Formula	Symmetry	Case	measured	Method	Calculated bandgap energy [eV]
Sr-åkermanite (strontium magnesium disilicate)	No. 113	-	optical gap = 7.29 eV (powder, 10 K, host exciton peak in synchrotron VUV excitation spectrum)	PBEsol	4.5
Y3PS2	C2/m	-	-	N12	0.0
In3GaN4	I-42m	-	-	LDA (VWN)	0.0
beta-Nb2C	P-31m	(11-20) surface, 10.8 Å film	bulk NbC0.5 (alloy, orthorhombic): band gap = 0 eV (a metal, no gap)	HISS	0.0
rhombohedral ordered W$_{1.5}$Mo$_{1.5}$Al	No. 155	(10-10) surface, 10.1-Å-thick slab	-	HSE06	0.0
Ba2Mg6Sn3	P-62m	(10-10) surface, 7.6 Å film	-	HSE06	0.0
orthorhombic BaCu$_2$Ga$_5$	No. 71	(010) surface, 10.6-Å-thick slab	-	HSE12s	0.0
tetragonal Be$_3$ZnO$_4$	No. 121	-	-	PBEsol	4.4
Pd$_2$ZnIn$_2$	-	film with its surfaces parallel to the (100) planes, film thickness ~10 Å, plane indexed on the ordered lattice, Sn replacing the outermost In atoms	-	r2SCAN	0.0
D019 MoIr$_3$	-	(10-10) surface, 4.7-Å-thick slab	-	LDA	0.0
cubic RhAsS	No. 198	(001) surface, 5.8-Å-thick slab	bulk RhAsS (phase not stated): band gap = 1.2 eV	HSE06	1.0
monoclinic KAlSe$_2$	No. 15	-	-	PBEsol+D3(BJ)	2.8
InAu2Sb	P-6m2	(11-20) surface, 4.3 Å film	-	sX-LDA	0.0
orthorhombic Ba$_2$Cu$_2$S$_3$O	No. 69	-	-	HSE06	0.0
orthorhombic ScIrGa	No. 62	(100) surface, 9.5-Å-thick slab	-	HSE06	0.0
monoclinic SrCa$_5$Se$_6$	No. 12	-	-	HISS	3.4
RuB$_2$ (ruthenium diboride)	-	film with its surfaces parallel to the (110) planes, with a thickness of about 7 Å	-	vdW-DF-C09	0.0
VWPd4	P4/mmm	(110) surface, 7.7 Å film	-	r2SCAN	0.0
rhombohedral Ti$_2$PdN	No. 166	(11-20) surface, 8.8-Å-thick slab	-	r2SCAN+D3(BJ)	0.0
ScRu4Sn3	I4/mmm	(100) surface, 4.5 Å film	-	PBEsol	0.0
tetragonal SrMg$_4$Ag$_2$	No. 136	(001) surface, 4.6-Å-thick slab	-	HSE06	0.0
monoclinic Pt$_4$Ag	No. 12	-	-	WC	0.0
Mn4Co8Pb3Sb	Pm-3m	-	-	PBEsol	0.0
rhombohedral Cs$_4$BeAsP	No. 160	-	-	PBE0+SOC	2.2
Al2PBi	I-42d	-	-	LDA	0.9
monoclinic Pt$_2$Pd$_5$	No. 12	(001) surface, 12.2-Å-thick slab	-	HSE06	0.0
orthorhombic V$_2$Au	No. 69	-	-	HSE06	0.0
tetragonal Sc$_2$MoSi$_2$	No. 127	(100) surface, 13.3-Å-thick slab	-	PBEsol	0.0
InFeGa	Cmcm	-	-	PBEsol	0.0
tetragonal RbCl$_2$F	No. 123	(110) surface, 16.8-Å-thick slab	-	vdW-DF3-opt1	2.5
MgCd2Zn2S5	Cm	(010) surface, 3.9 Å film	-	PBEsol	2.6
tetragonal PdCu$_2$	No. 139	(001) surface, 13.4-Å-thick slab	-	HSE06	0.0